DFT results

Task: estimate the DFT (PBEsol) result for beta-WB (Cmcm).
Answer: atomic volume 10.3 Å³ per atom
Experiment gives WB (I41/amd) a volume of 10.27 Å³/atom (diffraction).

Q: What does r²SCAN+rVV10 give for Cs1 Sb3 Sn2 Ti3 (P6/mmm)?
A: The atomic volume is 26.5 Å³ per atom.

Q: What does DFT (r2SCAN) give for SmAl4C3N (C2/m) (remark: 4f levels left out)?
A: The calculated bandgap is 0.66 eV.

Task: estimate the the study of doping limits (r²SCAN+rVV10, against HSE06's band edges) result for Ga3AlTe4 (P3m1).
Answer: EF − EV at the p-type doping limit -0.54 eV

Q: What does r²SCAN+rVV10 give for As1 In1 Te1 Zn1 (Cc)?
A: The total magnetic moment per atom is 0.00 μ_B/atom.

Task: estimate the G₀W₀@r²SCAN result for carborundum (Cmc21).
Answer: calculated lowest direct G₀W₀ quasiparticle gap including SOC 4.13 eV and calculated difference between the direct and fundamental band gaps (G0W0+SOC) 0.58 eV

Q: What does r²SCAN+rVV10 give for As2 In1 Li5 Te1 (I-4m2)?
A: The theoretical density is 3.87 g/cm3, the E_compound − E_competing phases is -24 meV/atom and the cohesive energy per atom is 3.01 eV/atom.

Q: What does hybrid DFT (HSE06) give for potassium metagallate (Pbca)?
A: The calculated min. direct gap is 4.98 eV and the bandgap calculated with spin–orbit coupling (SOC) is 4.98 eV.

Q: What does an optimally tuned hybrid (PBE-based) give for Mg12 S11 Te1 (Pmmm)?
A: The tuned percentage of short-range HF exchange is 38.4 % and the ⟨r²⟩ − ⟨r⟩² of the Wannier function used for tuning is 2.69 Å².

Task: estimate the DFT (r2SCAN) result for W17InAs2 (P4/nmm).
Answer: calculated bandgap 0.00 eV

Task: estimate the hybrid DFT (HSE06) result for strontium monohydrogen phosphate (P1).
Answer: calculated min. direct gap 7.06 eV, theoretical density 3.50 g/cm3 and E_compound − E_competing phases 2 meV/atom
Measurements on SrHPO4 (phase not stated) find a density of 3.544 g/cm³ (288 K).

Q: What does DFT (r2SCAN) give for As3 Se6 Y7 (R-3)?
A: The total magnetic moment per atom is 0.00 μ_B/atom.

Task: estimate the DFT (r2SCAN) result for B4 Hf3 Pb1 (P-6m2).
Answer: G-modulus 139 GPa and modulus of elasticity 332 GPa

Q: What does r²SCAN+rVV10 give for Ba1 Mg1 Te2 (R-3m)?
A: The bulk modulus K is 40 GPa.

Q: What does r²SCAN+rVV10 give for the (0001) facet of Cs2 O2 Ra1 (R-3m)?
A: The ionisation energy is 1.47 eV.

Q: What does DFT (r2SCAN) give for the (011) surface of HfZnSi (Pnma)?
A: The surface energy per unit area is 1.62 J/m².